Simulation summary

[HSE06@PBE] MgK2H2F2 (#139): theoretical lowest direct bandgap = 6.054 eV
[HSE06@PBE] zinc-blende CdTe (F-43m), (110) surface, 4.6 Å film: theoretical lowest direct bandgap = 2.700 eV [experimental value: bulk CdTe (cubic, F-43m): band gap 1.44 eV (direct)]
[GGA-PBE] InAlPSb (R3m), (11-20) surface, 4.2 Å film: theoretical lowest direct bandgap = 1.714 eV
[GGA-PBE] baddeleyite (ZrO2), (010) facet, film thickness 7.8 Å: theoretical lowest direct bandgap = 2.196 eV [experimental value: bulk ZrO2 (monoclinic, P21/c): smallest direct gap 5.3 eV (electron energy loss spectroscopy)]
[HSE06] tetragonal WO3 (#130): theoretical lowest direct bandgap = 1.864 eV [experimental value: WO3 (P21/c): smallest direct gap 3.5 eV (direct optical gap, photoelectrochemical)]
[GLLB-SC] layered hexagonal AlN, (10-10) facet, film thickness 14.3 Å: theoretical lowest direct bandgap = 3.723 eV [experimental value: AlN (F-43m): smallest direct gap 5.93 eV (film, spectroscopic ellipsometry)]
[GGA-PBE] ilmenite-type MgGeO3 (R-3), (0001) surface, 18.6 Å film: theoretical lowest direct bandgap = 3.733 eV [experimental value: bulk MgGeO3 (Pbca): optical gap 5.68 eV (polycrystal, 295 K, diffuse reflectance)]
[PBE0@PBE] alpha-cristobalite-like CO2, (100) facet, film thickness 4.0 Å: theoretical lowest direct bandgap = 7.514 eV
[rSCAN] 2H-Ge, (0001) facet, H-passivated thin film, t = 16.7 Å (remark: doubtful: the gap is so narrow that the bands may be crossed or inverted): theoretical lowest direct bandgap = 0.131 eV
[HSE06@PBE] AlInN2 (#156), (11-20) facet, film thickness 5.0 Å: theoretical lowest direct bandgap = 1.684 eV [experimental value: Al0.5In0.5N (alloy, wurtzite, P63mc): optical gap 2.56 eV (film, sputtered on sapphire, degenerate n-type 10^20-10^21 cm-3, Burstein-Moss shifted)]
[HSE06@PBE] ZnPbPF (#129), (100) facet, film thickness 5.9 Å: theoretical lowest direct bandgap = 1.663 eV
[LDA] CsICl2 (#166), (11-20) facet, film thickness 15.0 Å: theoretical lowest direct bandgap = 2.247 eV
[HSE06@PBE] cubic ZnTe, (110) facet, film thickness 8.7 Å: theoretical lowest direct bandgap = 2.527 eV [experimental value: bulk ZnTe (F-43m): band gap 2.26 eV]
[optB88-vdW] altaite (PbTe), (001) facet, film thickness 19.3 Å: theoretical lowest direct bandgap = 1.047 eV [experimental value: bulk PbTe (rocksalt, Fm-3m): smallest direct gap 0.32 eV (300 K, direct)]
[HSE06] cubic Ag2O: theoretical lowest direct bandgap = 1.226 eV [experimental value: band gap 1.2 eV (300 K)]
[LDA] Y2InSc2N5 (#71), (010) facet, film thickness 7.0 Å: theoretical lowest direct bandgap = 0.734 eV
[GGA-PBE] AlGa2PAs2 (#119): theoretical lowest direct bandgap = 1.391 eV
[HSE06@PBE] CdGeBr6 (#146), two-dimensional (2D) nanosheet, 3L: theoretical lowest direct bandgap = 2.479 eV
[r²SCAN] AlScCTe (#160): theoretical lowest direct bandgap = 1.096 eV
[r²SCAN] zinc blende BAs, (110) facet, film thickness 11.8 Å: theoretical lowest direct bandgap = 1.533 eV [experimental value: bulk BAs (F-43m): smallest direct gap 4.12 eV (298 K, ellipsometry)]
[HSE06] GaInP2 (#156): theoretical lowest direct bandgap = 1.450 eV [experimental value: GaInP2 (alloy, F-43m): band gap 1.9 eV (295 K)]
[PBE0@PBE] NbYO4 (#13): theoretical lowest direct bandgap = 6.494 eV [experimental value: NbYO4 (monoclinic fergusonite, C2/c): band gap 4.55 eV (powder, UV-vis diffuse reflectance)]
[HSE06] Mg4SiGe (#166), (11-20) facet, film thickness 4.5 Å: theoretical lowest direct bandgap = 0.900 eV
[GGA-PBEsol] SnO2, (001) film, about 8 Å thick, with Hf for the outermost Sn: theoretical lowest direct bandgap = 1.680 eV
[PBE+D3(BJ)] 2H-PbI2, two-dimensional (2D) nanosheet, 3L: theoretical lowest direct bandgap = 2.317 eV [experimental value: bulk PbI2 (hexagonal, P-3m1): band gap 2.32 eV (298 K)]
[PBE0@PBE] GaInO3 (#148), (0001) facet, film thickness 4.7 Å: theoretical lowest direct bandgap = 3.741 eV [experimental value: bulk GaInO3 (β-Ga2O3 type, C2/m): band gap 3.3 eV (approximate)]
[LDA] orthorhombic ZnGeN2, (100) facet, film thickness 8.2 Å: theoretical lowest direct bandgap = 1.255 eV [experimental value: bulk ZnGeN2 (Pna21): band gap 3.2 eV]
[HSE06@PBE] Cd2PCl, (11-20) film, about 9 Å thick (on the ordered crystal's own axes), with Bi for the outermost P: theoretical lowest direct bandgap = 1.352 eV
[HSE06@PBE] ZrSiO4 (F-43m), (110) surface, 8.8 Å film: theoretical lowest direct bandgap = 2.877 eV
[HSE06@PBE] TaRhO4 (#109): theoretical lowest direct bandgap = 2.674 eV
[HSE06@PBE] Sr2MgH6, (10-10) film, about 9 Å thick (on the ordered crystal's own axes): theoretical lowest direct bandgap = 2.422 eV
[GGA-PBEsol] Al2GaP2As (#44), (010) facet, film thickness 17.8 Å: theoretical lowest direct bandgap = 1.526 eV